Mo2Ti4Si5 in Ibam, No. 72 by DFT-r2SCAN => volume 14.7 Å³ per atom
MoScGe in I4/mmm, No. 139 by DFT-r2SCAN => volume 17.6 Å³ per atom
La2PbTe4 in I-42d, No. 122 by r2SCAN+rVV10 => volume 32.8 Å³ per atom
B2 PtSc by DFT-r2SCAN => volume 17.7 Å³ per atom [lab value: volume 17.48 Å³/atom (diffraction)]
Bi2SrO4 in C2/m, No. 12 by HSE06+D3 => volume 17.2 Å³ per atom
ludwigite-type Ni2AlO5B by r2SCAN+U => volume 8.9 Å³ per atom
Ag5LaF8 in I-4m2, No. 119 by r2SCANh => volume 15.3 Å³ per atom
Zn3Pd2Ba in Cmcm, No. 63 by DFT-r2SCAN => volume 19.9 Å³ per atom
Ga2CuAgO4 in P-6m2, No. 187 by DFT-r2SCAN => volume 11.4 Å³ per atom
Cd2Zn2Te3Se in C2 by DFT-r2SCAN => volume 30.1 Å³ per atom
SnSr16Ge15O48 in Fm-3m, No. 225 by r2SCANh => volume 11.0 Å³ per atom
Al3AgEr2 in R-3m, No. 166 by DFT-r2SCAN => volume 19.7 Å³ per atom